Computed values

BN (boron nitride), Se_N in a sheet, substituted fraction x = 1/16 by PBE0@PBE (remark: doubtful) => electron affinity (EA) 1.73 eV
Al2CoMo12Pt (Fm-3) by EAM (force field) => B0 216 GPa
ZnGeN2 (R3m), (11-20) surface, 9.5 Å film by DFT (LDA) => valence band maximum below the vacuum level 5.68 eV
(10-10)-oriented wurtzite magnesium telluride surface, thickness t = 15.8 Å by DFT-PBEsol => surface energy σ 0.33 J/m2
Rb2Sn2Cl5Br (Cmmm) by DFT-PBEsol => electron band mass 0.19 m_e
Ba2YNbO6, (110) film, about 9 Å thick, with Se for the outermost O by DFT-PBEsol => work function 4.15 eV
ZrS2 (zirconium disulphide), 2D slab by DFT-PBE => orientationally averaged effective hole mass (harmonic average) 0.264 m_e
N3NbTi2 (P-3m1) by DFT-PBE => a-axis length 3.033 Å, lattice parameter c 7.530 Å
(10-10)-oriented LaY surface (P63/mmc), thickness t = 6.4 Å by DFT-PBEsol => DOS within ~0.2 eV of EF 1.578 states/eV per atom
(11-20)-oriented As2BGa2Sb surface (P3m1), thickness t = 5.8 Å by r2SCAN+D3(BJ)-ATM => surface energy σ 0.91 J/m2
O2PbSnSr6 (P4/mmm) by PBE+D3 => E_form -1.55 eV per atom
ordered Cd0.2Mg0.8O (I-4m2), N_O (site 3 of 3), 20% N-doped by DFT-PBEsol => computed electronic gap between occupied and empty levels 0.000 eV
GeO8Si2Sn (Pm) by DFT-PBEsol => B0 246 GPa
MgN2Ti (Pnma), C_N (next to 2 Mg and 3 Ti), substituted fraction x = 1/16 by DFT-r2SCAN (remark: doubtful) => net magnetic moment of the simulation cell (spin only) 0.333 μ_B, maximum site-projected spin moment 0.086 μ_B
2H-germanium by PW91 => average volume per atom 24.1 Å³/atom; vs expt.: Ge (Fd-3m): volume = 22.64 Å³/atom (298 K, diffraction)
In2Ga4P3As3 (Cm) by PET-OMat-S (machine-learned potential) => G_Hill 36.53 GPa, Young's modulus (Voigt–Reuss–Hill average) 91.43 GPa, highest zone-center phonon frequency of the computed cell 331.9 cm⁻¹, mixing enthalpy with respect to P3m1 In2PAs and P3m1 Ga2PAs 4.973 meV/atom, νH 0.251, empirical Vickers hardness estimate 5.517 GPa
Sr2HfTiO6 (P4mm) by DFT-r2SCAN => electron band mass 0.70 m_e
Pb2ZrTaO6 (P4/mmm) by DFT (LDA) => DOS within ~0.4 eV of EF 0.366 states/eV per atom
alpha-CsCl (Pm-3m), neutral F interstitial, 32-atom cell by r2SCAN+rVV10 => net magnetic moment of the simulation cell (spin only) 1 μ_B, maximum site-projected spin moment 0.408 μ_B
InGaZnO4 (R3m), (11-20) surface, 5.0 Å film by DFT-PBEsol => electron affinity (EA) 4.68 eV
BiMn2Sb (P-6m2) by DFT-PBE => E_form 0.11 eV per atom
(100)-oriented MnRbSb surface (P4/nmm), thickness t = 6.9 Å by DFT-PBEsol (remark: not the ground state) => surface energy σ 0.30 J/m2
PbSe (lead monoselenide) (Cmcm), 2D slab, 2 layers thick by optB88-vdW => electron affinity (EA) 3.49 eV; vs expt.: PbSe (Fm-3m): electron affinity = 4.2 eV
ordered Mg0.5Zn0.5O (P3m1) by DFT-HSE06 => computed widest gap in the density of states around EF 3.391 eV, computed electronic gap between occupied and empty levels 3.391 eV; vs expt.: Mg0.5Zn0.5O (alloy): band gap = 4.5 eV (film)
GaPd2 (Pnma) by DFT-PBEsol => a-axis length 5.468 Å, lattice parameter b 4.048 Å, lattice parameter c 7.777 Å, density 10.90 g/cc, ⟨dNN⟩ 2.544 Å, shortest interatomic contact 2.538 Å; vs expt.: a = 5.493, b = 4.064, c = 7.814 Å (diffraction, on the paper's own axes)
Pt3S2Se4, 2D slab by DFT-PBEsol => E_form -0.37 eV per atom
CaO (burnt lime), thin film exposing the (001) face, around 14 angstroms thick, outermost calcium swapped out for magnesium by RPBE => computed minimum vertical band gap 3.164 eV
ordered Hf0.5Zr0.5O2 (P21/c), V_Zr^0, supercell size: 36 atoms by DFT-PBEsol => net magnetic moment of the simulation cell (spin only) 3.921 μ_B, maximum site-projected spin moment 0.439 μ_B
ordered Li3Cd0.5Zn0.5 (R-3m), Au_Li (next to 1 Cd, 10 Li and 3 Zn), substituted fraction x = 1/24 by LAK (remark: doubtful: it includes the strain energy of another functional's geometry) => energy of substitution -1.08 eV
(11-20)-oriented C2MnV surface (P-6m2), thickness t = 4.0 Å by DFT-PBEsol (remark: doubtful) => DOS within ~0.2 eV of EF 1.032 states/eV per atom
Zr2Ir (I4/mcm) by DFT (LDA) => DOS within ~0.4 eV of EF 1.087 states/eV per atom
CoSbS (P213), neutral S-on-Co antisite, 24-atom cell by DFT (LDA) (remark: doubtful: the moment doesn't fit the electron count, so bands are partly filled on this k-mesh) => net magnetic moment of the simulation cell (spin only) 0.740 μ_B, maximum site-projected spin moment 0.108 μ_B